DFT results

With HSE06 hybrid DFT, we obtain for Al1 As1 Ga1 P1 (R3m) (lattice fixed to that of InAlPAs) a calculated band gap of 1.40 eV.
With HSE06 hybrid DFT, we obtain for LaYO3 (P-3m1) (2 + 2 superlattice) a calculated band gap of 5.53 eV.
Calculations on intermetallic HfScCu (I4mm) with r2SCAN meta-GGA yield a calculated band gap of 0.00 eV.
With GAM, we obtain for hafnium zirconium tin selenide (HfZrSn2Se8) (I-4m2) a calculated band gap of 0.00 eV.
Calculations on quaternary Heusler MnCoNiSn (F-43m) (-1% biaxial strain in the (001) plane) with HISS yield a calculated band gap of 0.00 eV.
With TASK, we obtain for magnesium cadmium oxide (Mg3CdO4) (Pmm2) a calculated band gap of 2.70 eV.
Calculations on Ag1 Au1 Br2 Cl2 (P-1) (-1.5% (001) biaxial strain) with HSE03 yield a calculated band gap of 1.21 eV.
With HSE06 hybrid DFT, we obtain for europium nickel silicide (EuNi2Si2) (I4/mmm) a calculated band gap of 0.00 eV.
With r2SCAN meta-GGA, we obtain for intermetallic Rh3Al5 (Cmm2) (lattice fixed to that of Ag3Al5) a calculated band gap of 0.00 eV.
Calculations on barium lanthanum tantalum oxide (Ba2LaTaO6) (R-3) (+1.6% axial strain in the [1-100] direction) with r2SCAN-L (remark: doubtful: the cells may differ in a second way, such as a distortion that only some of them made, so their differences needn't come from the stated change) yield a calculated band gap of 3.78 eV.
With OFR2, we obtain for PtAu2 (P-3m1) a calculated band gap of 0.00 eV.
With DFT-LDA, we obtain for Sn2GeSi (Fmm2) (-1.5% biaxial strain in the (100) plane) a calculated band gap of 0.00 eV.
Calculations on Cu6BSn2 (Fm-3m) with DFT-LDA yield a calculated band gap of 0.00 eV.
With r2SCAN0+SOC, we obtain for RbAgBr2 (R-3m) a calculated band gap of 4.50 eV.
Measurements on HfS2 (C6) find a band gap of 1.96 eV (indirect). Calculations on HfS2 (R-3m) with evGW0@PBEsol yield a calculated band gap of 2.02 eV.
Measurements on Mg0.5Zn0.5O (alloy) find a band gap of 4.5 eV (film, metastable solid solution). Calculations on magnesium zinc oxide (MgZnO2) (P-4m2) (-2% (001) biaxial strain) with vdW-DF-C09 yield a calculated band gap of 1.75 eV.
Calculations on MoGaOCl4 (C2) with HSE06 hybrid DFT yield a calculated band gap of 1.37 eV.
With BEEF-vdW, we obtain for C1 Ge3 Si6 (Cm) (+1.5% axial strain in the [001] direction) a calculated band gap of 0.18 eV.
Calculations on intermetallic MoZnAl2 (I-4m2) with WC yield a calculated band gap of 0.00 eV.
Calculations on intermetallic NbCo4Al (F-43m) (+1.5% axial strain in the [001] direction) with DFT-LDA yield a calculated band gap of 0.00 eV.
With DFT-LDA, we obtain for aluminum gallium phosphide (AlGa3P4) (P3m1) (+5.4% [0001]/[1-100] shear strain) a calculated band gap of 1.13 eV.
As measured, unstrained Ti3Ir (Pm-3n) has a band gap of 0 eV (a metal, no gap). Calculations on A15 Ti3Ir (Pm-3n) (+1.2% (001) biaxial strain) with PBEsol+DMFT yield a calculated band gap of 0.00 eV.
With DD-r2SCANH, we obtain for barium strontium oxide (Ba4SrO5) (I4/m) a calculated band gap of 4.57 eV.
Calculations on intermetallic SrCaPt2Ga2 (P-3m1) with r2SCAN+SOC yield a calculated band gap of 0.00 eV.
Calculations on As1 Ge1 Hf1 (P4/nmm) with DFT (PBEsol) yield a calculated band gap of 0.00 eV.
Calculations on SrSn4Se5 (Immm) (-1% uniaxial strain along [010]) with HISS yield a calculated band gap of 0.54 eV.
Calculations on francium aluminum sulfide (FrAlS2) (C2/c) (lattice fixed to that of FrGaS2) with r2SCAN meta-GGA yield a calculated band gap of 3.72 eV.
Calculations on potassium sodium gold phosphide (KNa2Au3P2) (R-3m) with AM05 yield a calculated band gap of 0.45 eV.
With HSE06 hybrid DFT, we obtain for LaRh2Si2N (I4/mmm) (+4.5% biaxial strain in the (100) plane, other dimensions held) a calculated band gap of 0.00 eV.
Experiment gives TaSe2 (P63/mmc) a band gap of 0 eV (a metal, no gap). Calculations on 4Ha-TaSe2 with mBEEF yield a calculated band gap of 0.00 eV.
Calculations on intermetallic CaMg2Bi2 (P-3m1) (+0.75% (0001) biaxial strain) with rSCAN yield a calculated band gap of 0.96 eV.
With HSE06 hybrid DFT, we obtain for In3 Na1 P2 Te2 (P-4m2) a calculated band gap of 1.18 eV.